Calculated properties

monoclinic PbCdSn2Te4 (P2/m), V_Sn⁰ (site 1 of 2), 32-atom cell, chemical potentials of the pure elements by r2SCAN (remark: doubtful) -> formation enthalpy 0.7 eV
Ba5Ga (P4/mmm) by PBEsol -> elastic stiffness coefficient c33 14.76 GPa, elastic stiffness coefficient c44 8.65 GPa, νH 0.234, longitudinal acoustic velocity (polycrystalline average) 2.201 km/s, transverse elastic wave velocity in the polycrystal 1.296 km/s, θD from elastic constants 116.8 K
tetragonal Y4Au5In (110) surface (P4/mmm), 7.5-Å-thick slab by PBEsol -> specific surface energy 1.0 J/m^2
tetragonal Sr3ScIn12 (P4/mmm), Sr_i⁰, supercell of 32 atoms by r2SCAN+SOC -> density of states within about 0.4 eV of the Fermi energy 0.480 states/eV per atom
monoclinic W2Mo3S6Se4 (Cm) by HSE06+D3(BJ) -> computed Eg (direct) 1.896 eV, harmonic mean of the directional hole effective masses 0.723 m_e
monoclinic Ag3MnF7 (010) surface (Cm), 10.6-Å-thick slab by HSE06 -> net magnetic moment μ 0.3 μ_B/atom
CaAuAl (Pnma), neutral Au interstitial, 24-atom cell, from the pure elements by SevenNet-l3i5 (machine-learned potential) -> formation enthalpy 0.6 eV
tetragonal Ni4Cu (I4/m) by PET-OMat-S (machine-learned potential) -> formation energy 0.0 eV/atom
BeZn3S4 (P-43m) by HSE06 -> VRH shear modulus G 40.80 GPa, VRH-averaged elastic modulus E 104.7 GPa, elastic stiffness coefficient c11 115.8 GPa, elastic stiffness coefficient c12 62.60 GPa, elastic stiffness coefficient c44 54.35 GPa, νH 0.283
orthorhombic Sr2IrPt3Ga4 (C222), Sn_Ga (site 3 of 3), substitution level 1/12 by HSE06 -> density of states within about 0.4 eV of the Fermi energy 0.370 states/eV per atom
MnGe4Se5, (100) film, t ≈ 9 Å, outermost Ge atoms replaced with Pb by r2SCAN -> net magnetic moment μ 0.5 μ_B/atom
monoclinic Li5NbO5 (C2/c), V_O⁰ (site 3 of 3), supercell of 44 atoms by LC-ωPBE -> computed energy gap between occupied and unoccupied states 6.125 eV
monoclinic ZrTa8Nb2 (001) surface (C2/m), 21.4-Å-thick slab by MVS -> work function 3.7 eV
tetragonal ZrGa2Al (100) surface (I-4m2), 7.7-Å-thick slab by HSE06 -> computed electronic band gap 0.0 eV
trigonal WMo2S3Se3 (P3m1), V_Se⁰ (site 2 of 3), 36-atom cell, chemical potentials of the pure elements by vdW-DF3-opt1 -> formation enthalpy 2.8 eV
tetragonal NaMnBi (P4/nmm), Mn_i⁰, supercell of 24 atoms by mBEEF (remark: doubtful: the moment doesn't fit the electron count, so bands are partly filled on this k-mesh) -> net spin magnetic moment per cell 4.227 Bohr magnetons, largest atomic spin magnetic moment 4.079 Bohr magnetons
orthorhombic ZrNi2Si6 (Immm) by r2SCAN -> computed electronic band gap 0.0 eV
orthorhombic Ag2SiS3 (Cmc2_1), Sn_Si, substitution level 1/6 by r2SCAN -> length of lattice vector a 11.68 Å, cell length b 7.050 Å, unit-cell parameter c 6.359 Å, average distance from the dopant site to its 4 nearest neighbors 2.420 Å, ΔV_atom/V_atom 2.319 %
tetragonal CrZn8 (I4/mmm) by r2SCAN -> net magnetic moment μ 0.4 μ_B/atom
AsP (R-3m), sheet, 1 layer by LDA -> computed electronic band gap 1.8 eV [experiment: bulk AsP (alloy, Cmce): band gap = 0.23 eV (FTIR absorption)]
ZrF4 (I41/amd), Ta substituting for Zr, 1 in 8 by DD-r2SCANH -> computed widest band gap in the vicinity of the Fermi level 5.861 eV, computed energy gap between occupied and unoccupied states 5.017 eV, net spin magnetic moment per cell 1 Bohr magnetons, largest atomic spin magnetic moment 0.593 Bohr magnetons
trigonal YSiTe3 (P-31m), sheet, thickness 1 layer by HSE06+BSE -> EB of the lowest-lying direct exciton 0.538 eV
tetragonal YAgS2 (P-42_1m) by SevenNet-0 (machine-learned potential) -> bulk elastic modulus 61 GPa
trigonal Cr2PdTe6 (P-31m), sheet, thickness 1 layer by r2SCAN+rVV10 -> energy of cleavage 0.4 J/m^2
monoclinic MnFeCo4Ni8 (Cm) by PBEsol -> mean atomic volume 10 A^3/atom
rhombohedral Sc2In3N5 (11-20) surface (R3m), 5.2-Å-thick slab by r2SCAN+D3(BJ)-ATM+SOC -> computed electronic band gap 0.9 eV
monoclinic Sr2Mn2SnO8 (C2/m) by r2SCAN (remark: doubtful) -> me* 1.87 m_e
SrPdP (P-6m2), (11-20) surface, 8.2 Å film by HSE06 -> density of states within about 0.2 eV of the Fermi energy 0.425 states/eV per atom
rhombohedral KInCl3 (R-3), Pb_In (site 2 of 2), doped with 25% lead by HSE06 -> computed widest band gap in the vicinity of the Fermi level 0.981 eV, computed energy gap between occupied and unoccupied states 0.714 eV, net spin magnetic moment per cell 0.995 Bohr magnetons, largest atomic spin magnetic moment 0.409 Bohr magnetons
trigonal Mn2Ga2Sn (0001) surface (P-3m1), 14.9-Å-thick slab by optPBE-vdW -> work function 4.6 eV
Ce2CoIr3B4C2 (C222) by r2SCAN -> average distance d_avg from Co to the 4 nearest atoms 2.129 Å
trigonal Y2HfN3 (P-3m1) by r2SCAN -> formation energy -2.0 eV/atom